Simulation summary

bulk Janus 3R-MoSSe
functional: optB88-vdW
bulk modulus: 52 GPa

stannite-type copper cobalt tin selenide
functional: PET-OMat-S (machine-learned potential)
volume: 23.2 Å³ per atom
experiment: volume = 22.72 Å³/atom (diffraction)

hexagonal Li2Co3NbO8 (P63mc, No. 186), uniaxial [11-20] strain of +2.4%, laterally clamped
functional: DFT (PBE)
remark: doubtful
hole mass (harmonic mean over directions): 4.118 m_e

tetragonal NbCo2Pt (P4/mmm, No. 123)
functional: r2SCAN+rVV10
net moment: 0.23 μB per atom